Computed values

Heusler Co2NbAl (Fm-3m) by DFT (r2SCAN) -> density 7.55 g/cm³, energy above competing phases -123 meV/atom, cohesive energy 5.33 eV/atom, states at Fermi level 0.20 per eV per atom
LiMnCl3 (P-1) by DFT (r2SCAN) -> formation energy -1.78 eV/atom
Cu3HgS3 (P-4m2), no spin by DFT (r2SCAN) -> volume 18.3 Å³/atom
monoclinic PbB$_{6}$O$_{4}$N$_{4}$ (C2, no. 5) by DFT (r2SCAN) -> magnetic moment 0.00 μB/atom
tetragonal NdThAs$_{2}$S$_{2}$ (P4mm, no. 99) by DFT-PBE (remark: 4f levels left out) -> theoretical band gap 0.00 eV
rodolicoite (iron(III) phosphate) by r2SCAN+U -> volume 13.8 Å³/atom [lab value: volume = 13.62 Å³/atom (173 K, diffraction)]
tetragonal RbMnAs (P4/nmm, no. 129) by r2SCAN+rVV10 -> density 4.58 g/cm³, energy above competing phases -153 meV/atom, cohesive energy 3.11 eV/atom
monoclinic Ba$_{2}$CaCuFe$_{2}$F$_{14}$ (C2/c, no. 15) by r2SCAN+U -> theoretical band gap 1.86 eV
trigonal LuCuP$_{2}$Se$_{6}$ (P31c, no. 159) by hybrid DFT (HSE06) -> theoretical least direct gap 2.57 eV
rhombohedral tellurium(VI) oxide (R$\bar{3}$c, no. 167) by DFT (r2SCAN) -> bulk modulus 112 GPa
cubic Rb$_{2}$LiScBr$_{6}$ (Fm$\bar{3}$m, no. 225) by DFT (r2SCAN) -> volume 30.9 Å³/atom
tetragonal Zn$_{2}$GaSbN$_{4}$ (I$\bar{4}$, no. 82) by r2SCAN+D4 -> magnetic moment 0.00 μB/atom
monoclinic KNaAu$_{2}$O$_{4}$ (P2/m, no. 10) by r2SCAN+rVV10 -> density 7.40 g/cm³, energy above competing phases 28 meV/atom, cohesive energy 3.54 eV/atom
Li2MgB2F2 (R3m) by DFT-PBE -> density 2.35 g/cm³, cohesive energy 4.40 eV/atom, states at Fermi level 0.07 per eV per atom
trigonal Cs$_{2}$MnGaH$_{6}$ (P$\bar{3}$m1, no. 164) by DFT (r2SCAN) -> theoretical band gap 1.67 eV
monoclinic Fe$_{2}$OBr$_{4}$ (C2/m, no. 12) by r2SCAN+U -> formation energy -0.85 eV/atom